Crystal; Symmetry; System; Method; Result; expt.
HfZr2O6; P-31m; -; r2SCANh; theoretical minimum direct band gap 5.041 eV; -
RbNbO3; R3m; -; vdW-DF2; theoretical minimum direct band gap 3.441 eV; -
Li3AgSn2O6; P21; -; PBEsol; theoretical minimum direct band gap 0.557 eV; -
yttrium(III) nitride; P6_3/mmc, No. 194; -; HSE06; theoretical minimum direct band gap 1.975 eV; YN (Fm-3m): smallest direct gap = 1.45 eV (powder, optical absorption edge)
BiInS3; C2/m, No. 12; -; LDA; theoretical minimum direct band gap 1.349 eV; BiInS3 (Pnma): band gap = 1.3 eV (film, 500 nm, optical absorption)
In2Mg2CaN4; Cm, No. 8; -; GW (G0W0 from r2SCAN); theoretical minimum direct band gap 1.570 eV; -
B4N3As; P3m1, No. 156; +2.4% equibiaxial strain in (0001); GFN1-xTB (tight binding); theoretical minimum direct band gap 0.880 eV; -
Zr3GeO8; I-42m, No. 121; +2% equibiaxial strain in (110); rMGGAC; theoretical minimum direct band gap 4.862 eV; -
BiRb2CsF6; R3, No. 146; -; HSE06; theoretical minimum direct band gap 6.271 eV; -
PtSiS; Pca2_1, No. 29; under an applied pressure of 15 GPa; HSE06; theoretical minimum direct band gap 2.674 eV; -
InCuSSe; I2_12_12_1, No. 24; -0.75% uniaxial deformation along [001]; B3PW91; "theoretical minimum direct band gap 1.298 eV; energy difference ΔE with respect to the unstrained lattice 0.278 meV per atom; uniaxial stress (tension positive) -0.444 GPa"; unstrained InCuSSe (I-42d): band gap = 1.25 eV (powder, diffuse reflectance)
CaMg2Bi2; P-3m1; +1.5% biaxial strain in the (0001) plane; HSE06; theoretical minimum direct band gap 0.854 eV; -